At the DFT (r2SCAN) level, W2RhCo in I4/mmm shows a density of states within about 0.2 eV of the Fermi energy of 0.479 states/eV per atom, an average Fermi velocity of 6.652 10⁵ m/s, a directionally averaged bare plasma frequency of 6.697 eV, an unscreened plasma energy in the basal plane of 6.974 eV, a free-carrier plasma energy in the c direction of 6.104 eV and a ⟨ρλ⟩ (orientational average) of 8.088 10⁻¹⁶ Ω m².
According to DSH, rhombohedral Zn2Hg2MgS5 in R3m has a calculated Eg^dir of 2.124 eV.
According to DFT (PBEsol), Al2GeS in I-42d has a lowest zone-center optical phonon frequency (negative if imaginary) of 87.60 cm⁻¹, a ⟨ε∞⟩ of 10.65 and a n_avg (long-wavelength limit, mean over directions) of 3.264.
At the DFT (PBEsol) level, monoclinic Nb2PbO6 in C2/m (biaxial ε∥ = -1.5%, (001) plane) shows a cell volume per atom of 14 Å3/atom. In the lab, unstrained Nb2PbO6 (R3m) shows a volume of 13.62 Å³/atom (diffraction).
According to SevenNet-l3i5 (machine-learned potential), trigonal In2CuAgNi2 in P3m1 (biaxial ε∥ = -3%, (11-20) plane) has a lowest zone-center optical phonon frequency (negative if imaginary) of 54.03 cm⁻¹.
According to PET-OMat-S (machine-learned potential), MoTaC2 in P63/mmc has a bulk modulus B of 321 GPa.
According to hybrid DFT (HSE06), hexagonal VHfP in P-62m has a net magnetization of 0.5 μB/atom.
At the AM05 level, Ti3B4 in Immm shows a density of states within about 0.2 eV of the Fermi energy of 0.351 states/eV per atom.
According to PET-OMAD-S (machine-learned potential), tetragonal GaBN2 in P-4m2 has a bulk modulus B of 257 GPa.
At the MACE-MPA-0+D3(BJ) (machine-learned potential) level, monoclinic AlY3GeO8 in Cm (remark: without LO-TO splitting) shows an ω_max(Γ) of 706 cm⁻¹.
According to BEEF-vdW, cubic CdCa3F8 in Pm-3m has an E_f of -3.6 eV per atom.
According to DFT (r2SCAN), trigonal Au3CsSe2 in P-3m1 has an E_f of -0.5 eV per atom.
At the DFT-LDA level, tetragonal SnAg2SrSi in I4mm shows an E_f of -0.4 eV per atom.
At the PET-OMat-S (machine-learned potential) level, La2AgAuIn2Ga4 in C2 (-0.8% biaxial strain in the (001) plane) shows a cell volume per atom of 23 Å3/atom.
At the DFT (PBEsol) level, rhombohedral BaTiO3 in R3m (at 15 GPa) (remark: doubtful: two programs disagree under PBEsol) shows a lowest zone-center optical phonon frequency (negative if imaginary) of 132.5 cm⁻¹, an average linear CTE at 300 K of 7.563 ×10⁻⁶ K⁻¹ and a thermodynamic Grüneisen parameter γth at 300 K of 1.982. In experiments on BaTiO3 (P4mm) at ambient pressure, the linear thermal expansion coefficient is 6 10⁻⁶/K (273 to 323 K). In experiments on BaTiO3 (tetragonal perovskite, P4mm) at ambient pressure, the Grüneisen parameter is 1 (293 K).
At the hybrid DFT (HSE06) level, hexagonal Zn3PtY3Si2 in P-62m (remark: doubtful: it includes the strain energy of another functional's geometry) shows an E_f of -0.9 eV per atom.
According to DFT-LDA, trigonal WTiP2 in P-3m1 has a density of states within about 0.2 eV of the Fermi energy of 0.453 states/eV per atom and an average Fermi velocity of 3.254 10⁵ m/s.
According to PET-MAD-S 1.6 (machine-learned potential), monoclinic Sn2CdZnP2As2 in C2 (+1% strain applied along the [001] axis) has a strain energy per atom of 0.395 meV per atom and a σ_uniaxial (tensile > 0) of 0.510 GPa.
At the hybrid DFT (HSE06) level, tetragonal Al2GaInP4 in P-42m (+2.4% strain applied along the [001] axis) shows a calculated E_gap of 2.2 eV.
According to r²SCAN+D3(BJ)-ATM+SOC, β-TaNO in P2_1/c (biaxial ε∥ = +0.8%, (010) plane) has a cell volume per atom of 11 Å3/atom. In the lab, unstrained TaNO (P21/c) shows a volume of 10.76 Å³/atom (diffraction).
According to DFT (r2SCAN), rhombohedral CaB2GeO6 in R-3 has a theoretical density of 3.804 g/cc, a mean nearest-neighbour distance of 1.529 Å, a lattice constant a of 4.718 Å, a length of lattice vector c of 15.65 Å and a mean distance d_avg of the 6 nearest atoms from the Ca site of 2.380 Å.
At the DFT-LDA level, orthorhombic IBr in Cmcm (in the unit cell of ICl) shows a calculated Eg^dir of 1.559 eV.
At the MS2 level, tetragonal KO in P4_2/mnm shows a cell volume per atom of 21 Å3/atom. In experiments on KO (Cmce), the volume is 19.10 Å³/atom (diffraction).
At the DFT (PBEsol) level, rhombohedral Th3N4 in R-3m shows an E_f of -1.7 eV per atom. Experiment gives it a formation enthalpy of -1290 kJ/mol, or -1.91 eV/atom (298 K).
According to MACE-MPA-0 (machine-learned potential), monoclinic Al2Cd4PNO4 in Cm has a bulk modulus B of 104 GPa.
According to DFT-LDA, NbIrCuAl in F-43m has a bulk modulus B of 226 GPa.
At the vdW-DF-cx level, cubic NiTi3Co4 in Im-3m shows an E_f of -0.3 eV per atom.
At the DFT-LDA level, trigonal SnAg2STe2 in P3m1 shows a cell volume per atom of 23 Å3/atom.
According to DFT (PBEsol), monoclinic NbBiO4 in P2/c (remark: without LO-TO splitting) has an ω_max(Γ) of 730 cm⁻¹. Experiment gives NbBiO4 (Pnna) a highest zone-centre phonon of 894 cm⁻¹ (powder, Raman scattering at room temperature).
At the DFT (PBEsol) level, cubic MnVRb2F6 in Fm-3m shows a cell volume per atom of 15 Å3/atom.
According to AM05, RbLi2F3 in Immm has a calculated E_gap of 7.3 eV.
According to PET-OMAD-S (machine-learned potential), chalcopyrite ZnGeSb2 in I-42d (biaxial ε∥ = -1.5%, (001) plane) has a strain energy per atom of 2.691 meV per atom and a mean in-plane normal stress in the tension-positive convention of -1.051 GPa.